First-principles data

r2SCAN+rVV10 gives SrO (P4/nmm) a V/N of 16.3 Å3/atom. Experiment gives SrO (Fm-3m) a volume of 17.01 Å³/atom (diffraction).
vdW-DF-cx gives ScInGe (F$\bar{4}$3m) a mean density of states in a window of roughly ±0.2 eV centred on E$_F$ of 0.985 states/eV per atom and an average Fermi velocity of 4.178 10⁵ m/s.
PBE gives Li$_4$NCl (R$\bar{3}$m) (under biaxial strain of -2% in the (0001) plane) (remark: doubtful) a m$_e$* of 0.40 m_e.
PBEsol predicts that SnGeTe$_2$ (R$\bar{3}$m) (applied [1$\bar{1}$00]–[0001] shear of +4.5%) has an average nearest-neighbor distance of 2.952 angstrom, a shortest center-to-vertex distance in the Ge coordination polyhedron of 2.917 angstrom and a d$_{max}$ from Ge to its first coordination shell of 3.004 angstrom.
PBE predicts that CaBi$_2$O$_4$ (Fd$\bar{3}$m) has a calculated density of 6.905 g/cm³, an average nearest-neighbor distance of 2.338 angstrom, an a-axis lattice constant of 10.01 angstrom and a shortest Bi nearest-neighbor distance of 2.429 angstrom.
r2SCAN gives delta′-NbN (NiAs-type starting geometry) a mean density of states in a window of roughly ±0.2 eV centred on E$_F$ of 0.281 states/eV per atom and an average Fermi velocity of 4.813 10⁵ m/s.
PBEsol predicts that Y$_5$Pb$_3$ (P6$_3$/mcm) (under biaxial strain of +2% in the (10$\bar{1}$0) plane) has a mean density of states in a window of roughly ±0.4 eV centred on E$_F$ of 0.686 states/eV per atom, a strain-induced change in total energy of 8.355 meV per atom and an average in-plane normal stress (+ tensile, − compressive) of 2.415 GPa.
PBE gives TiNbGe$_4$ (F222) a V/N of 16.3 Å3/atom.
r2SCAN0 gives NiSnO3 (R-3) a calculated minimum direct energy gap of 4.691 eV and a maximum spin magnetic moment on a single atom of 1.780 Bohr magnetons.
PBE predicts that TiWN$_2$ (P$\bar{6}$m2) (+2% biaxial strain parallel to (0001), zero out-of-plane strain) has an average Fermi velocity of 2.420 10⁵ m/s, a strain-induced change in total energy of 18.88 meV per atom and an average in-plane normal stress (+ tensile, − compressive) of 14.55 GPa.
LDA gives NaLi$_5$Bi$_2$ (P3m1) a lowest zone-centre optic mode frequency (negative when imaginary) of 38.71 cm^-1.
PBE gives Rb$_2$TeCl$_3$Br$_3$ (R3m) a harmonic mean of the directional hole effective masses of 1.657 m_e.
PBE gives LaPbAlNbO$_6$ (F$\bar{4}$3m) (10 GPa) a mean density of states in a window of roughly ±0.2 eV centred on E$_F$ of 0.509 states/eV per atom.
PBEsol predicts that SrCa$_2$CO (P3m1) has a mean density of states in a window of roughly ±0.2 eV centred on E$_F$ of 0.925 states/eV per atom.
PBEsol gives B$_3$PAs$_2$ (Imm2) (under biaxial strain of +2.4% in the (100) plane) a calculated bandgap energy of 0.81 eV.
r2SCAN gives V$_6$CN$_5$ (P2/m) (under biaxial strain of +2% in the (001) plane) a V/N of 8.9 Å3/atom.
PBE predicts that Be$_5$Pd (F$\bar{4}$3m) (under biaxial strain of +0.5% in the (110) plane) has a V/N of 9.0 Å3/atom.
PBEsol predicts that Na$_4$Pd$_3$AuPb$_4$ (C222) has an E$_f$ of -0.27 eV atom⁻¹.
r2SCAN gives Ga$_6$AlP$_2$As$_5$ (R3m) a V/N of 22.0 Å3/atom.
PBEsol predicts that In$_5$GaSb$_6$ (C2/m) (0.5 GPa) has a mean density of states in a window of roughly ±0.4 eV centred on E$_F$ of 0.540 states/eV per atom.
rev-vdW-DF2 predicts that Ge$_2$Si$_9$C (P3m1) has an E$_f$ of 0.19 eV atom⁻¹.
PET-OMat-S (machine-learned potential) gives Pb$_8$SnSiGe$_2$ (I4/mmm) (remark: without LO-TO splitting) a highest Γ-point phonon frequency of 129 cm^-1.
LDA gives Zr$_3$Ag$_3$Au$_2$ (Pmm2) a mean density of states in a window of roughly ±0.2 eV centred on E$_F$ of 0.592 states/eV per atom.
PBE predicts that Heusler Co$_2$FeSi has a maximum spin magnetic moment on a single atom of 2.780 Bohr magnetons, a Poisson's ratio (Hill) of 0.329, a polycrystalline longitudinal sound velocity of 6.381 km s⁻¹, a speed of sound (shear waves, polycrystal) of 3.225 km s⁻¹ and a θ$_D$ from the mean sound velocity of 482.6 K. In the lab, it shows an ordered moment of 2.6 μB (L2_1 full Heusler, for Fe, 300 K, XMCD at L2).